Computed values

Li4SrP2 (R-3m) by PBEsol, Reuss's bound at 300 K → PBEsol Reuss bulk modulus K_R at room temperature 40.9 GPa
CrAlLi6O4F4 (R3m) by r2SCAN+U → theoretical density 3.31 g/cm³, energy relative to the most stable decomposition products 5 meV atom⁻¹
TaHfB4 (P6/mmm) by r2SCAN → mean atomic volume 9 Å3/atom
Cu2SrGeSe4 (Ama2) by r2SCAN → net magnetic moment μ 0.0 μ_B/atom
NbTi2O2N3 (Cmcm) by r2SCAN → high-frequency dielectric constant 9.30, min. optical phonon freq. (Γ point) 114 1/cm, max. Gamma-point phonon frequency (incl. LO/TO splitting) 835 1/cm, lowest polar transverse optical phonon frequency ω_TO 150 1/cm, birefringence in the static limit 4.49
SrCa2N2 (P-3m1) by r2SCAN → high-frequency dielectric constant 5.50, min. optical phonon freq. (Γ point) 86 1/cm, max. Gamma-point phonon frequency (incl. LO/TO splitting) 532 1/cm, mean polar phonon frequency 123 1/cm
PdHgCl6 (R-3) by HSE06 → calculated energy band gap 1.9 eV
ZnPtLi2 (F-43m) by PBEsol → phonon-limited resistivity along the most conductive direction at room temperature 8.32 micro-ohm cm, electrical resistivity anisotropy ratio (max/min) 1.00, electron-phonon resistivity at 77 K in the Ziman approximation 1.42 micro-ohm cm, temperature coefficient of the phonon-limited resistivity at room temperature 0.37 % per K, τ_Drude(300 K) 13.8 fs, Drude plasma frequency ω_p from PBEsol 6.52 eV
MgH3SCl3 (Pm) by r2SCAN → calculated energy band gap 4.7 eV
PtCs2H6 (Fm-3m) by r2SCAN+rVV10 → mean atomic volume 19 Å3/atom
SnLiP (R3m) by r2SCAN → energy relative to the most stable decomposition products 30 meV atom⁻¹
KGeSiH (P3m1) by HSE06 → calculated energy band gap 1.6 eV
vacancy-ordered double perovskite potassium hexabromostannate(IV) (Fm-3m) by r2SCAN → formation energy per atom -1.4 eV per atom [measured: K2SnBr6 (phase not stated): formation enthalpy = -1218 kJ/mol (298 K)]
barium tellurite (BaTeO3) (P21/m) by r2SCAN+rVV10 → pressure derivative of the average refractive index (dn/dP) 15.58 10⁻³ per GPa, largest stress-optical coefficient 24.4 per TPa, highest AO figure of merit for longitudinal acoustic waves 49.33 10⁻¹⁵ s³/kg, maximum Brillouin figure of merit n⁷p²/(ρv) 510 10⁻⁹ m² s/kg
IrGa3TeS2 (Cm) by r2SCAN, of the electrons alone, at long wavelengths → birefringence Δn 0.269, refr. index 3.450
CsAsSe2 (P21/c) by HSE06 → calculated energy band gap 2.5 eV
Cu3Cl4 (I-42m) by B3LYP → theoretical density 3.35 g/cm³
CaBaNa3N (P3m1) by r2SCAN → electron-phonon resistivity at 300 K 10 micro-ohm cm
HgBiAgI6 (P312) by r2SCAN+rVV10 → calculated energy band gap 0.4 eV
zirconium oxide (ZrO2) (Pca21) by r2SCAN → theoretical density 5.99 g/cm³, energy relative to the most stable decomposition products 17 meV atom⁻¹, atomisation energy per atom 7.52 eV per atom [measured: ZrO2 (phase not stated): density = 5.7 g/cm³ (298 K), cohesive energy = 7.573 eV per atom (heats of formation)]
calcium carbodiimide (CaCN2) (R-3m) by rev-vdW-DF2 → mean atomic volume 14 Å3/atom [measured: volume = 14.54 Å³/atom (diffraction)]
PtSn4-type Sn4Ir by r2SCAN → solar absorptivity of a planar surface 40 %, plasmonic figure of merit −ε′/ε″ at 633 nm 0.00, R(633 nm) 56 %, luminous transmittance in daylight (10 nm film) 15 %, reflectance difference between polarizations at 633 nm 3 points, CIELAB a* − b* 0.00
LiH3SeO5 (P1) by a learned potential, harmonic, on a structure that the potential relaxed and DFT didn't → lowest zone-center optical phonon frequency (MLIP, imaginary shown as negative) 104 1/cm, highest Γ-point phonon frequency without LO-TO splitting (machine-learning potential) 3072 1/cm, lowest phonon frequency at cell-doubling wavevectors from a machine-learning potential (negative if imaginary) 48 1/cm, imaginary soft-mode frequency from an ML potential (most negative value, 0 if none) 0 1/cm, MLIP maximum phonon frequency 3115 1/cm, ⟨ω_ph⟩ (ML potential) 804 1/cm
Zr2KTe3 (P-6m2) by r2SCAN → theoretical density 5.87 g/cm³, atomisation energy per atom 4.26 eV per atom, Fermi-level density of states 0.663 per eV per atom